Computed values

Cu2MgS4Si in Pmn2_1, Pd_Cu, 1 of 8 replaced | DD-PBE0 | calculated widest gap near the Fermi level: 1.517 eV | calculated gap between filled and empty levels: 1.409 eV | net spin moment of the cell: 1 μB | largest spin moment on one atom: 0.524 μB [expt.: undoped Cu2MgS4Si (Pmn21): band gap 3.2 eV (powder, UV/Vis/NIR diffuse reflectance)]
BaCuAsS4 in I-4, Se substituting for S, 25% Se | DD-r2SCANH | calculated widest gap near the Fermi level: 2.166 eV | calculated gap between filled and empty levels: 2.166 eV
HfPtS2Se2 in P3m1, V_Pt^{0}, 24 atoms per supercell | M06-SX | calculated widest gap near the Fermi level: 1.106 eV | calculated gap between filled and empty levels: 1.106 eV
Sr3Gd4O9 in R3 | TPSSh | calculated widest gap near the Fermi level: 4.056 eV | calculated gap between filled and empty levels: 4.056 eV | largest spin moment on one atom: 6.745 μB
Cd3HgSe4 in Pm, P substituting for Se (site 3 of 4), 12.5% P | DFT-HSE06 | calculated widest gap near the Fermi level: 1.046 eV | calculated gap between filled and empty levels: 0.000 eV
HfLi2Na2O4 in C2/m | evGW0@PBEsol | calculated widest gap near the Fermi level: 5.359 eV | calculated gap between filled and empty levels: 5.359 eV
O5Sc2Zn2 in R3m | DFT-PBEsol | calculated widest gap near the Fermi level: 2.497 eV | calculated gap between filled and empty levels: 2.497 eV
PtS3SeSn in Cm | vdW-DF-cx | calculated widest gap near the Fermi level: 1.115 eV | calculated gap between filled and empty levels: 1.115 eV
AgCl6LiPb2 in R3, Ag_Pb^{0} (site 1 of 2), 40 atoms per supercell | AM05 | calculated widest gap near the Fermi level: 3.275 eV | calculated gap between filled and empty levels: 0.000 eV
Al4In2P3Sb3 in P3m1, Zn_In (next to 3 P and 1 Sb), 1 of 8 replaced | r2SCAN0 | calculated widest gap near the Fermi level: 0.528 eV | calculated gap between filled and empty levels: 0.000 eV
ordered Mg0.5Zn0.5O in I-42d, Li_Zn, +0.75% equibiaxial strain parallel to (001), Li doping level 25% | r2SCANh | calculated widest gap near the Fermi level: 3.485 eV | calculated gap between filled and empty levels: 0.000 eV | net spin moment of the cell: 1 μB | largest spin moment on one atom: 0.157 μB [expt.: Mg0.5Zn0.5O (alloy, P63mc): band gap 4.5 eV (film)]
ordered Na0.8Li0.2I in Immm, V_Li^{0}, 50 atoms per supercell | DFT-HSE06 | calculated widest gap near the Fermi level: 4.719 eV | calculated gap between filled and empty levels: 0.000 eV